DFT results

## Sr2CaF6 (Immm), under 5 GPa pressure
SevenNet-l3i5 (machine-learned potential) results
cell volume per atom: 14.9 Å³/atom

## K4SnO4 (P-43m)
PBEsol results
cell volume per atom: 19.0 Å³/atom
measured: K4SnO4 (P-1): volume 19.83 Å³/atom (diffraction)

## TiNbRu2 (Pmma), (001) plane strained biaxially by +2%
PBE results
a: 4.511 Å
lattice constant b: 3.141 Å
lattice parameter c: 8.793 Å
density: 9.140 g/cm³
mean nearest-neighbor separation: 2.657 Å
shortest Ru nearest-neighbour distance: 2.620 Å

## hexagonal close-packed La
PET-OMat-S (machine-learned potential) results
cell volume per atom: 37.6 Å³/atom
measured: La (Fm-3m): volume 37.13 Å³/atom (diffraction)

## YSiGeNbS8 (I-4m2), (001) plane strained biaxially by -3%
PBE results
ΔE vs. the undeformed cell: 16.71 meV/atom
mean in-plane normal stress in the tension-positive convention: -4.292 GPa

## CrMoO6, sheet, -1% biaxial strain in its plane
r2SCAN results
remark: doubtful
VBM depth below vacuum: 9.02 eV

## HfNb2CN2 (P3m1)
PBEsol results
cell volume per atom: 11.0 Å³/atom

## InGa2N3 (P3m1), (0001) plane strained biaxially by +1%
PBEsol results
a: 3.326 Å
lattice parameter c: 16.14 Å
density: 6.366 g/cm³
mean nearest-neighbor separation: 1.987 Å
shortest In nearest-neighbour distance: 2.092 Å
distance from indium to the furthest atom in its first coordination sphere: 2.177 Å

## Hg2STe (P3m1), (0001) plane strained biaxially by -0.5%
Stillinger-Weber (force field) results
remark: without LO-TO splitting
maximum zone-center phonon frequency (no LO-TO splitting): 331 cm^-1

## ZnPbZr2S6 (Pmm2)
PBEsol results
average electron effective mass: 0.65 m_e

## monoclinic ZrO2
HSE06 results
theoretical Eg (direct): 5.250 eV
measured: smallest direct gap 5.3 eV (monoclinic, electron energy loss spectroscopy)

## Ba2LaCu3O7 (Pmmm)
r2SCAN results
formation energy: -2.06 eV per atom

## Li2PdAu (Fm-3m)
PBEsol+SOC results
average DOS within approximately ±0.2 eV of the Fermi level: 0.224 states/eV per atom
average electron speed at the Fermi level: 10.19 10⁵ m/s

## NbSeTe (P-3m1)
PBE+D3(BJ) results
formation energy: -0.63 eV per atom

## Pb2TiSnO6 (Pmm2), -1% biaxial strain in the (100) plane
MACE-MPA-0 (machine-learned potential) results
ΔE vs. the undeformed cell: 1.602 meV/atom
mean in-plane normal stress in the tension-positive convention: -1.929 GPa

## YScO3 (P63/mmc), +0.8% uniaxial strain along [1-100]
GLLB-SC results
remark: doubtful
hole effective mass mh* harmonically averaged over directions: 1.657 m_e

## Na2LuAgI6 (Fm-3m)
PBE results
remark: doubtful: it includes the strain energy of another functional's geometry
formation energy: -1.03 eV per atom

## Pb (Fm-3m)
PET-MAD-S 1.6 (machine-learned potential) results
cell volume per atom: 31.3 Å³/atom
measured: volume 30.33 Å³/atom (diffraction)

## KSrCO3F (P-6m2), +3% (11-20) biaxial strain, out-of-plane dimension fixed
LAK results
theoretical bandgap: 4.03 eV
measured: unstrained KSrCO3F (P-6m2): optical gap 6.36 eV (single crystal, UV transmission cut-off wavelength)

## Cr3Si-type V3Pt, (110) plane strained biaxially by +3%
SevenNet-0 (machine-learned potential) results
ΔE vs. the undeformed cell: 10.78 meV/atom
mean in-plane normal stress in the tension-positive convention: 5.957 GPa

## rock-salt SnSb (Fm-3m), +3% biaxial strain in the (001) plane, other dimensions held
LDA results
average DOS within approximately ±0.2 eV of the Fermi level: 0.491 states/eV per atom
average electron speed at the Fermi level: 12.70 10⁵ m/s
ΔE vs. the undeformed cell: 23.45 meV/atom
mean in-plane normal stress in the tension-positive convention: 4.089 GPa

## Pt6Ge2Si (P-6)
SCAN results
formation energy: -0.52 eV per atom

## Li2GdIn (Fm-3m)
PBE results
largest single-site spin moment (m_max): 6.825 μ_B

## MoSeTe (P-6m2), +3.6% biaxial strain in the (0001) plane, other dimensions held
LDA results
frequency of the lowest Γ-point optical mode (negative values denote imaginary frequencies): 26.34 cm^-1